First-principles data

DFT-r2SCAN run on PbSnS2 (space group C2/m, monoclinic), (010) face, 16.4 Å thick film (remark: doubtful: the cells may differ in a second way, such as a distortion that only some of them made, so their differences needn't come from the stated change) finished: specific surface energy = 0.2 J m-2
DFT-r2SCAN run on La3Ru2Sn7 (space group P2/m, monoclinic), Sb atom occupying a Sn lattice site (site 3 of 4), 1/14 substitution finished: unit-cell parameter a = 4.729 Å, lattice constant b = 4.716 Å, lattice parameter c = 14.15 Å, ⟨d⟩ from the doped site to its 2 NNs = 2.584 Å, volumetric strain based on volume per atom = -0.056 %
DFT-PBEsol run on Zr4Zn3Al (space group P4/mmm), (110) surface, 4.3 Å film finished: computed electronic band gap = 0.0 eV
DFT-r2SCAN run on La2Pd5Pt3Al6 (space group Pm, monoclinic) (remark: doubtful: two programs disagree under PBEsol) finished: n at 193 nm = 1.636
DFT-r2SCAN run on α-CuAlBr4 (space group P-42c), (101) surface, 10.0 Å film finished: EA = 2.8 eV
DFT-PBEsol run on Ti2NbSi6 (space group C222, orthorhombic), (001) face, 19.7 Å thick film finished: work function φ = 3.8 eV
HISS+SOC run on PtCuGa4 (space group P4/mmm, tetragonal), (101) face, 10.1 Å thick film finished: work function φ = 4.3 eV
HSE06+D3 run on GaSe2 (space group P-1, triclinic), two-dimensional (2D) nanosheet, layer count 1 finished: computed smallest direct gap = 1.617 eV, hole eff. mass (directional harmonic avg.) = 1.661 mₑ
DFT-PBEsol run on VCuAu (space group Ama2, orthorhombic) (remark: doubtful) finished: ΔH_mix relative to VAu2 (Cmcm) and VCu2 (Cmcm) = -22.60 meV per atom
DFT-r2SCAN run on AuAlS2 (space group P42/m, tetragonal), (101) face, 8.3 Å thick film finished: EA = 3.7 eV
DFT-r2SCAN run on half-Heusler MnPtSn (space group F-43m) finished: elastic constant C44 = 36.12 GPa, largest local magnetic moment (spin contribution) = 4.187 Bohr magnetons, polycrystalline Poisson's ratio ν (Hill average) = 0.374, polycrystalline P-wave velocity = 3.922 km/s, isotropic aggregate VS = 1.761 km/s, Debye temperature from elastic wave velocities = 218.1 K [experiment: ordered moment = 3.52 μB (cubic half-Heusler, for Mn, 2 K, powder neutron diffraction)]
rVV10 run on Si2SSe3 (space group Cm, monoclinic), Sb atom occupying a Si lattice site, Sb doping level: 8.33% finished: net magnetic moment of the simulation cell (spin only) = 1 Bohr magnetons, largest local magnetic moment (spin contribution) = 0.177 Bohr magnetons
DFT-HSE06 run on Cs2TcCl4I2 (space group I4/mmm, tetragonal) finished: DOS within ~0.4 eV of EF = 0.525 states/eV per atom
DFT-PBEsol run on In4PSb3 (space group Cm, monoclinic) finished: average volume per atom = 32 Å³/atom
MACE-MPA-0 (machine-learned potential) run on Ti5Ga11 (space group P4mm) finished: elastic constant C44 = 55.31 GPa, polycrystalline Poisson's ratio ν (Hill average) = 0.276
DFT-HSE06 run on Ag8In (space group I4/mmm, tetragonal), (100) face, 4.3 Å thick film (remark: doubtful) finished: DOS within ~0.2 eV of EF = 0.196 states/eV per atom
DD-r2SCANH run on yttrium orthovanadate (space group I41/amd, tetragonal), As atom occupying a vanadium lattice site, 1/8 substitution finished: computed maximum gap around the Fermi energy = 5.694 eV, computed E_gap (HOMO-LUMO) = 5.694 eV [experiment: undoped YVO4 (I41/amd): band gap = 3.8 eV]
DFT-HSE06 run on divanadium phosphide (space group Pnma, orthorhombic), Mo atom occupying a vanadium lattice site (13-fold site), 1/16 substitution finished: substitution energy E_sub = 0.9 eV
DFT-r2SCAN run on CaMnFeSi2 (space group I-4m2, tetragonal), (100) face, 7.7 Å thick film finished: work function φ = 4.0 eV
HISS run on strontium cobalt tungstate (space group I4/m, tetragonal), (100) face, 8.3 Å thick film (remark: not the ground state; doubtful: this k-mesh is coarse for a metal) finished: IP = 6.2 eV
DFT-PBEsol run on ScPdSi (space group P-6m2, hexagonal), (11-20) face, 10.6 Å thick film (remark: doubtful: the cells may differ in a second way, such as a distortion that only some of them made, so their differences needn't come from the stated change) finished: work function φ = 4.2 eV
r2SCAN+rVV10 run on Pb2SBr2 (space group Cmcm) finished: hole eff. mass (directional harmonic avg.) = 0.840 mₑ
DFT-r2SCAN run on Mg5ZnO6 (space group P-4m2, tetragonal), (110) face, 7.9 Å thick film finished: specific surface energy = 1.1 J m-2
DFT-r2SCAN run on K2Li2TiS4 (space group P1) finished: median of the energy distribution of optical transitions = 5.530 eV
PET-OMAD-S (machine-learned potential) run on Y2Au2Si3 (space group P21/m, monoclinic), neutral Si vacancy defect (6-fold site), 28-atom supercell, referenced to the pure elements finished: formation energy E_f = 0.9 eV
DFT-HSE06 run on Pb5SSe2Te2 (space group C2/m), (010) surface, 6.6 Å film (remark: doubtful: it includes the strain energy of another functional's geometry) finished: specific surface energy = 0.5 J m-2
DFT-PBEsol run on SrPd2Al (space group P63/mmc, hexagonal) finished: heat of formation = -0.7 eV atom⁻¹
DFT-r2SCAN run on Mn2IrPtSn2 (space group P-4m2, tetragonal) (remark: doubtful) finished: ΔH_mix relative to MnPtSn (F-43m) and MnIrSn (F-43m) = 3.548 meV per atom
DFT (LDA) run on AuTeH (space group P-1), neutral H vacancy, 36-atom cell finished: DOS within ~0.4 eV of EF = 0.188 states/eV per atom
EAM (force field) run on Pt6AgAu3Cu4 (space group P1) finished: isotropic aggregate VS = 1.744 km/s, Debye temperature from elastic wave velocities = 241.7 K
BEEF-vdW run on CsYbI3 (space group Pnma, orthorhombic), (001) face, 8.3 Å thick film (remark: 4f levels left out) finished: IP = 6.2 eV
PBEsol+D3(BJ) run on InGa2AlP4 (space group P3m1), (11-20) surface, 9.8 Å film finished: IP = 5.5 eV